Computed values

- rhombohedral KIF2 in R-3m, no. 166: PBEsol ρ 3.620 g/cm³, average nearest-neighbor distance ⟨dNN⟩ 2.223 Å, a-axis length 5.883 Å, cell length c 9.367 Å, average K-site bond length (2 nearest neighbors) 2.580 Å
- trigonal Bi8Se3S in P3m1, no. 156, +1.6% [0001] uniaxial strain: GFN1-xTB (tight binding) (remark: doubtful: it relaxed to a cell whose proportions differ from the given one's by over 8%) V/N 28.0 Å³ per atom
- B2 MgAg in Pm-3m, no. 221, +1.5% equibiaxial strain in (111), other strain components zero: PBEsol average nearest-neighbor distance ⟨dNN⟩ 2.843 Å, minimum first-shell distance around Mg 2.843 Å, first-shell Mg bond distance (max.) 2.881 Å
- Nb2W2MoS10, two-dimensional structure: PET-MAD-S 1.6 (machine-learned potential) enthalpy of formation -1.06 eV/atom
- orthorhombic Pb2HfSnO6 in Pmm2, no. 25, +2% equibiaxial strain in (010), other strain components zero: HSE06@PBE calculated energy band gap 3.88 eV
- Bi2Sb4Te9, two-dimensional structure: PBE ionization energy 5.11 eV
- monoclinic AuSbS2 in C2/c, no. 15, at the lattice parameters of AgSbS2: r2SCAN effective mass of electrons 0.41 m₀
- cubic MnAl in Pm-3m, no. 221: optB86b-vdW DOS within ~0.2 eV of EF 1.030 states/eV per atom, mean Fermi speed 2.661 10⁵ m/s, spin polarisation of the electronic states near the Fermi level -82.46 %, maximum local spin moment 1.840 μ_B; vs experimental value: MnAl (τ, P4/mmm): ordered moment = 1.94 μB (for Mn)
- monoclinic InBAl4N6 in Cm, no. 8: PBEsol effective mass of electrons 0.33 m₀
- trigonal Ga7AlN8 in P3m1, no. 156, +2% equibiaxial strain in (0001), other strain components zero: HSE06@PBE calculated energy band gap 3.09 eV
- orthorhombic GeSi2O6 in C222, no. 21: PBE calculated energy band gap 4.82 eV
- monoclinic MgLa2TiO6 in P21/c, no. 14, -1.6% [100] uniaxial strain: CHGNet 0.3.0 (machine-learned potential) V/N 12.5 Å³ per atom; vs experimental value: unstrained MgLa2TiO6 (P21/c): volume = 12.10 Å³/atom (diffraction)
- tetragonal Ge2HfZrO6 in P4/mmm, no. 123: SevenNet-0 (machine-learned potential) incompressibility 169 GPa
- hexagonal WSn2 in P6222, no. 180: PBEsol (remark: doubtful: it includes the strain energy of another functional's geometry) enthalpy of formation 0.47 eV/atom
- BaSrZr2O6 in P4/mmm, +2.25% shear strain between [100] and [001]: LDA effective mass of electrons 0.48 m₀
- trigonal Ge2Ga2S5 in P-3m1, no. 164: rev-vdW-DF2 DOS within ~0.2 eV of EF 0.101 states/eV per atom
- trigonal Ga2AlSb3 in P3m1, no. 156, (10-10) in-plane biaxial strain of +1%: PBEsol cell length c 21.56 Å, ρ 5.053 g/cm³, average nearest-neighbor distance ⟨dNN⟩ 2.653 Å, minimum first-shell distance around Sb 2.649 Å, first-shell Sb bond distance (max.) 2.694 Å, (10-10) out-of-plane strain -0.581 %
- tetragonal TiSi4C5 in I-4m2, no. 119: PET-OMat-S (machine-learned potential) VRH shear modulus G 96.00 GPa, VRH-averaged elastic modulus E 246.9 GPa, elastic constant C11 422.6 GPa, elastic constant C12 29.13 GPa, elastic constant C13 121.6 GPa, elastic constant C33 340.1 GPa
- KNbS3 in R3m: LDA incompressibility 68 GPa
- rhombohedral LuGa2AlO6 in R3, no. 146: MACE-MPA-0+D3(BJ) (machine-learned potential) VRH shear modulus G 84.69 GPa, VRH-averaged elastic modulus E 220.9 GPa, elastic constant C11 339.8 GPa, elastic constant C12 163.1 GPa, elastic constant C13 109.1 GPa, elastic constant C33 273.4 GPa
- SnGeO4 in Cmmm, +4.5% uniaxial strain along [100]: HSE06@PBE calculated energy band gap 2.45 eV
- NaNbO2S in P4/mmm, at 20 GPa: SCAN calculated energy band gap 1.21 eV
- tetragonal Sr2InPO6 in P4/mmm, no. 123: MACE-MPA-0 (machine-learned potential) elastic constant C44 62.88 GPa, Poisson's ratio (Voigt–Reuss–Hill average) 0.238, polycrystalline longitudinal elastic wave velocity vl 6.368 km s⁻¹, aggregate shear-wave velocity VS 3.734 km s⁻¹, elastic Debye temperature θD 529.0 K
- YB6 in Pm-3m: PBEsol (remark: without LO-TO splitting) highest optical phonon frequency at Γ 1370 cm^-1